Compound  Symmetry  Case  Theory  Result  experiment
tetragonal ordered PbS0.5Se0.5  P4/nmm  -  LDA  average volume per atom 26.1 Å³ per atom  -
aragonite-type PbCO3  -  (001)-plane biaxial strain: +1%  PBE  lattice parameter along the a axis 6.345 angstrom; unit cell dimension b 5.289 angstrom; lattice parameter c 8.476 angstrom; crystal density 6.239 g/cc; average distance from each atom to its closest neighbor 1.560 angstrom; distance from lead to the closest atom in its first coordination shell 2.590 angstrom  PbCO3 (Pnma): a = 6.141, b = 5.179, c = 8.492 Å (diffraction, on the paper's own axes); unstrained PbCO3 (cerussite, Pnma): density = 6.58 g/cm³